Simulation summary

When KNbI5Cl (P1) is calculated with HSE, the computed energy gap is 1.26 eV. When TaReTe4 (Pmmn) is calculated with rev-vdW-DF2, the computed energy gap is 0.57 eV. As measured, unstrained CuCNS (P63mc) has a band gap of 3.6 eV. We ran HSE on CuCNS (P63mc) (-3% uniaxial strain along [11-20]) and found that its computed energy gap is 3.40 eV. When PoSe2 (R-3m) (uniaxial [1-100] strain of +3%, laterally clamped) is calculated with SCAN, the computed energy gap is 0.36 eV. When CsRbZnFeH6 (P3m1) is calculated with PBEsol+DMFT, the computed energy gap is 1.55 eV. We ran r²SCAN on the molybdenum gallium lead carbide Mo4GaPbC2 (P-6m2) and found that its computed energy gap is 0.00 eV. When Sc8AsP3Te4 (R-3m) is calculated with HSE, the computed energy gap is 0.00 eV. When the Ag-Ir-Ni-Al compound Ag4IrNiAl6 (P4mm) is calculated with HISS, the computed energy gap is 0.00 eV. When Ga4Al2AsSb5 (C2) is calculated with M06-2X, the computed energy gap is 3.33 eV. When B2Al3As4Sb (Imm2) is calculated with revPBE0, the computed energy gap is 1.63 eV. When lead ferrotantalate (Pmm2) is calculated with HSE (remark: not the ground state), the computed energy gap is 2.12 eV. We ran r²SCAN on Ca2ZrS2Se2 (I4/mmm) (under an applied pressure of 3 GPa) (remark: doubtful: the gap is so narrow that the bands may be crossed or inverted) and found that its computed energy gap is 0.05 eV.